DFT results

Compound, Symmetry, Functional, Volume [Å³ per atom], measured
tetragonal VMo2O6, P4_2/mnm, r2SCAN meta-GGA, 10.6, -
tetragonal Rh8Ti, I4/mmm, PET-OMat-S (machine-learned potential), 14.2, -
orthorhombic WV2Ge6, C222, MACE-MPA-0 (machine-learned potential), 14.8, -
orthorhombic Nb3N, Pnma, r2SCAN meta-GGA, 15.1, -
orthorhombic Ga2PdY, Cmcm, r2SCAN meta-GGA, 18.3, -
orthorhombic ZnSe, Pmmn, HSE06 hybrid DFT, 25.2, ZnSe (F-43m): volume 22.76 Å³/atom (diffraction)
monoclinic MoVO5, Cm, MACE-MPA-0 (machine-learned potential), 13.0, MoVO5 (P4/n): volume 13.30 Å³/atom (diffraction)
ZrGeO4, I41/a, MACE-MPA-0 (machine-learned potential), 10.9, volume 10.41 Å³/atom (diffraction)